First-principles data

* elemental gallium (R-3c): a learned potential, harmonic, on a structure that the potential relaxed and DFT didn't lowest zone-center optical phonon frequency (MLIP, imaginary shown as negative) 37 1/cm, maximum phonon frequency at Γ from a machine-learned interatomic potential (no NAC) 194 1/cm, MLIP-predicted frequency of the softest cell-doubling mode (negative for an unstable mode) -25 1/cm, wavenumber of the largest imaginary mode from a machine-learned force field (written as negative, 0 if absent) -25 1/cm, maximum phonon frequency (machine-learning potential) 194 1/cm [experiment: Ga (Cmce): highest zone-centre phonon = 246 cm⁻¹ (Raman scattering)]
* Sc7As4Te3 (R-3m), (01-18) facet: DFT (PBEsol) specific surface energy 0.96 J/m^2